Simulation summary

crystal; symmetry; case; method; remark; result
SrNb15N20; Cm; -; DFT-r2SCAN; -; magnetization M 0.00 μB per atom
Ca2SiO4; Fd-3m; -; DFT-HSE06; -; theoretical minimum vertical gap between the valence and conduction bands 4.43 eV
LiIn2PSe2; Cc; -; DFT-HSE06; -; formation energy -0.74 eV per atom
La2HgO4; C2/m; -; DD-RSH-CAM with spin-orbit coupling; -; theoretical lowest direct band-to-band transition energy minus band gap in DD-RSH-CAM 0.21 eV
CaMnCl4; P2/c; -; r2SCAN+U+rVV10; -; "shear elastic modulus 15 GPa; Young modulus 41 GPa"
TiZn2Ge(001) surface; P4/mmm; -; DFT-r2SCAN; -; γ_surf 1.15 J/m²
Sc4SnN3(0001) surface; P6_3/mmc; -; DFT-r2SCAN; on the Sc side of (0001), next to Sc; final-state energy for H2 dissociation onto adjacent sites (r2SCAN) -2.46 eV
K3Tl3Bi2(010) surface; Cmcm; -; DFT-r2SCAN; on (010), next to Tl; final-state energy for H2 dissociation onto adjacent sites (r2SCAN) 0.68 eV
ordered CdTe0.5Se0.25S0.25(110) surface; I-4; -; r2SCAN+rVV10; -; γ_surf 0.44 J/m²
Ga14AlCrO24; P1; -; DFT-r2SCAN; -; formation energy -2.18 eV per atom
In2TeSe4; I4/m; -; r2SCAN+rVV10; -; magnetization M 0.00 μB per atom
Ti2ZnN; Cmcm; (150) surface; DFT-r2SCAN; -; γ_surf 1.78 J/m²
Sr6CaHf(BO3)6; R-3; neutral vacancy on the oxygen sublattice, O-rich; DFT-r2SCAN; -; defect formation energy 6.54 eV
NaNd(CO3)2; Pmc2_1; -; DFT-r2SCAN; -; compression modulus 46 GPa
gadolinium gallium garnet (Gd3Ga5O12); -; -; PBEsol, at the ground state's structure; -; estimated energy separation from the Ce³⁺ 5d state to the conduction band minimum -0.41 eV
Sc3Bi2Te; C2/m; -; DFT-r2SCAN; -; "shear elastic modulus 38 GPa; Young modulus 96 GPa"
Cu2HgSnSe2S2; C2; interstitial lithium atom; a hydrogen-like model (on r2SCAN's band mass); a hydrogen-like estimate; "donor ionisation energy (E_C − E_D) 0.00 eV; deepest defect level measured from the nearest band edge 0.00 eV"
Be2Sn2As3P; C2; start: r²SCAN; GW (G0W0 from r2SCAN); -; theoretical band gap 1.54 eV
ZnSb2Te4; R-3m; -; r2SCAN+rVV10; -; "shear elastic modulus 11 GPa; Young modulus 31 GPa"
Zr5PdSb3; P63/mcm; (10-10) surface; RPA, on RPBE's structures; -; RPA adsorption energy of CO -1.90 eV
Zn2Co3O8; C2/m; -; DFT-r2SCAN; the magnetic order is undecided; "maximum local magnetic moment 0.71 Bohr magnetons; J_s 0.28 T; absolute spin polarisation at the Fermi level 100 %; min(E_non-FM) − E_FM 5 meV per magnetic atom"
La35ScMo6O72; P1; -; DFT-HSE06; -; theoretical band gap 3.70 eV
CsAgPSe3; P2_1/c; -; r2SCAN+rVV10; -; compression modulus 19 GPa
thallium magnesium chloride(111) surface; Pnma; -; r2SCAN+rVV10; -; γ_surf 0.44 J/m²
Mg3Bi4Sb2(001) surface; P-1; -; r2SCAN+rVV10; -; WF 3.96 eV
ordered KTe0.5Se1.5; P2_1/c; -; DFT-r2SCAN; -; atomic volume 36.3 Å³ per atom
AgMg2GaS4; Pmn2_1; -; a hybrid's calculation of manganese's light (HSE06 ΔSCF on r2SCAN+U's structure, scaled to measurement); -; emission energy E_em of Mn²⁺ 2.104 eV
U2TcN2; I4/mmm; -; DFT-r2SCAN; -; "maximum local magnetic moment 1.37 Bohr magnetons; J_s 0.47 T; absolute spin polarisation at the Fermi level 63 %"
KWSbO6; Ima2; -; DFT-r2SCAN; -; atomic volume 15.2 Å³ per atom
AgHg2InSe4; Cm; -; DFT-r2SCAN; -; formation energy -0.38 eV per atom
La2YO3; P-3m1; -; DFT-r2SCAN; -; magnetization M 0.00 μB per atom
ScAsSe; P4/nmm; -; DFT-r2SCAN; -; magnetization M 0.00 μB per atom